Simulation summary

- monoclinic ordered GaAs<sub>0.75</sub>P<sub>0.25</sub> (Cm, no. 8), -3% biaxial strain in the (001) plane: PBE+D3+SOC hole mass (harmonic mean over directions) 0.152 m_e
- ordered ZrSSe<sub>0.5</sub>Te<sub>0.5</sub>, two-dimensional crystal, +1.5% biaxial strain in its plane: PET-MAD-S 1.6 (machine-learned potential) energy relative to the unstrained cell 4.702 meV/atom, mean in-plane stress, positive in tension 1.173 N/m
- trigonal ordered Mg<sub>0.5</sub>Zn<sub>0.5</sub>O (P3m1, no. 156), +2% biaxial strain in the (0001) plane, other dimensions held: PBE+D3 energy relative to the unstrained cell 7.496 meV/atom, mean in-plane stress, positive in tension 5.364 GPa
- rhombohedral AuAgO<sub>8</sub>I<sub>2</sub> (R3m, no. 160): PBE+D3(BJ) density 3.001 g/cm³, mean distance to the nearest neighbour 1.881 Å, lattice constant a 6.704 Å, lattice constant c 29.28 Å, mean distance from the I site to its 4 nearest neighbours 1.831 Å
- tetragonal ordered PbZr<sub>0.5</sub>Ti<sub>0.5</sub>O<sub>3</sub> (P4/mmm, no. 123): SevenNet-l3i5 (machine-learned potential) (remark: without LO-TO splitting) top optical phonon 764 cm⁻¹
- Ge2N2O (Cmc21), -1.2% uniaxial strain along [001]: PBE volume 14.1 Å³ per atom [experiment: unstrained Ge2N2O (Cmc21): volume = 13.68 Å³/atom (diffraction)]
- orthorhombic IrCoSi<sub>2</sub> (Pmn2<sub>1</sub>, no. 31): PBE density 9.743 g/cm³, mean distance to the nearest neighbour 2.334 Å, lattice constant a 3.080 Å, lattice constant b 5.458 Å, lattice constant c 6.230 Å, mean distance from the Co site to its 10 nearest neighbours 2.591 Å
- Ga4P3As (P-4m2), -2.4% biaxial strain in the (001) plane: PBEsol (remark: without LO-TO splitting) top optical phonon 396 cm⁻¹
- Mo3ReS8 (P-6m2), -2.4% biaxial strain in the (0001) plane: r²SCAN+D3(BJ) strain normal to the (0001) plane 1.395 %
- orthorhombic BaPbTi<sub>2</sub>O<sub>6</sub> (Pmm2, no. 25): MACE-MPA-0 (machine-learned potential) volume 14.0 Å³ per atom
- GaLuO3 (R-3): SevenNet-0 (machine-learned potential) volume 11.8 Å³ per atom
- cubic MgCu<sub>2</sub> (Fd-3m, no. 227), at 10 GPa: PBEsol computed band gap 0.00 eV [experiment: MgCu2 (Fd-3m) at ambient pressure: band gap = 0 eV (metallic, no gap)]